First-principles data

1. HfSnS2Se2 [C2/m]: LDA density of states within about 0.2 eV of the Fermi level 0.187 states/eV per atom
2. RuIr [P4/mmm], (110) surface, 5.7 Å film: LDA calculated band gap 0.00 eV
3. W (110) surface, 13.4 Å film: PBE calculated band gap 0.00 eV; vs lab value: bulk W (Im-3m): band gap = 0 eV (a metal, no gap)
4. SrNi2As2 (101) surface [I4/mmm, #139], 11.4 Å film: PET-OMat-S (machine-learned potential) surface energy 0.62 J/m²
5. In2Ga8As5Sb5 [P1], neutral As vacancy (site 2 of 5), 40-atom cell: PBEsol calculated gap between filled and empty levels 0.000 eV
6. YAlO3 [R-3c], Zn substituting for Al, 1 in 8: LDA net spin moment of the cell 0.987 μB, largest spin moment on one atom 0.093 μB
7. Bi2Sb2SeTe5 [C2/m, #12]: PET-MAD-S 1.6+D3(BJ) (machine-learned potential) lowest optical phonon at the zone centre (negative if imaginary) 37.47 cm⁻¹
8. ordered InP0.5As0.5 [R3m, #160], neutral phosphorus vacancy (VP), 28-atom cell, from the pure elements: PET-OMat-S (machine-learned potential) formation energy 2.15 eV
9. WSeTe [P63mc, #186], free-standing 2D crystal, 2 layers: HSE06 calculated band gap 1.26 eV
10. 1T-HfSe2 [P-3m1, #164]: r2SCAN calculated band gap 0.58 eV; vs lab value: band gap = 1.1 eV
11. NiAl3 (010) surface [C2/m, #12], 4.2 Å film: PBE (remark: doubtful: the average over energy may be far from the value at the Fermi level itself, and can even change the other way) density of states within about 0.2 eV of the Fermi level 0.486 states/eV per atom
12. fluorite-type CoSi2, neutral interstitial silicon (Si_{i}), 48-atom cell: PBEsol density of states within about 0.4 eV of the Fermi level 0.258 states/eV per atom